First-principles data

According to HSE03, a Ni3Sn(10-10) slab (space group P6_3/mmc) (slab thickness = 9.1 Å) has a density of states N(E) averaged over approximately E_F ± 0.2 eV of 0.550 states/eV per atom. Experiment gives MnPt3 (Pm-3m) a volume of 14.80 Å³/atom (diffraction). According to GGA-PBEsol, MnPt3 (space group P6_3/mmc) has a mean atomic volume of 14.5 A^3/atom. At the r²SCAN level, Mg2AgInS4 (space group I-42m) shows a computed max. energy gap near E_F of 2.220 eV and a computed ε(lowest unoccupied) − ε(highest occupied) of 2.220 eV. According to GGA-PBEsol, a Sn-on-Al substitution (Sn(Al)) in Ca4Al6O13 (space group I-43m) (on 1 of 12 sublattice sites) (remark: doubtful: the moment doesn't fit the electron count, so bands are partly filled on this k-mesh) has a total spin moment m_s of the cell of 0.750 μ_B and a highest spin magnetic moment among all atomic sites of 0.096 μ_B. At the r²SCAN+rVV10 level, a neutral vacant Sb site (Va(Sb)) (site 1 of 4) in ordered InAs0.2Sb0.8 (space group Cm) (pure-element reservoirs, 30-atom supercell) (remark: doubtful) shows a defect formation energy of 2.43 eV. At the MS-PBEl level, TaSn2Se6 (space group C2/m) shows a density of states N(E) averaged over approximately E_F ± 0.2 eV of 0.196 states/eV per atom. At the vdW-DF2 level, a Pt2PdB(110) slab (space group Cmcm) (slab thickness = 9.7 Å) shows a density of states N(E) averaged over approximately E_F ± 0.2 eV of 0.570 states/eV per atom. According to HSE, a (110) slab of Sr4Mg3Ag (approximately 11 Å thick, indexed in the unit cell of the ordered structure) has a density of states N(E) averaged over approximately E_F ± 0.2 eV of 0.815 states/eV per atom. According to MACE-MPA-0 (machine-learned potential), a neutral vacant Si site (Va(Si)) in SrZn2AlSi (space group I4mm) (pure-element reservoirs, 25-atom supercell) has a defect formation energy of 1.46 eV. At the HSE level, a La2IrPd(110) slab (space group P4/mmm) (slab thickness = 7.6 Å) shows a computed energy gap of 0.00 eV. According to r²SCAN, a neutral vacant Mo site (Va(Mo)) (site 3 of 3) in TiMo3S6Te2 (space group P1) (pure-element reservoirs, 24-atom supercell) (remark: doubtful: it includes the strain energy of another functional's geometry) has a defect formation energy of 6.19 eV. According to SCAN+rVV10, a Be-on-Bi substitution (Be(Bi)) (3-fold site) in pilsenite (Bi4Te3) (on 1 of 16 sublattice sites) has a computed ε(lowest unoccupied) − ε(highest occupied) of 0.000 eV. At the HISS level, NiAl2O4 (space group I41/amd) shows a highest spin magnetic moment among all atomic sites of 1.747 μ_B. According to GGA-PBEsol, Nb6Mo5Cu (space group Immm) (remark: without LO-TO splitting) has a top zone-centre optical mode of 249 cm-1. At the LDA level, B2 MoW (space group Pm-3m) shows a density of states N(E) averaged over approximately E_F ± 0.4 eV of 0.545 states/eV per atom. According to HSE03, Ba6Pt2Au (space group P-31m) has a density of states N(E) averaged over approximately E_F ± 0.4 eV of 0.622 states/eV per atom.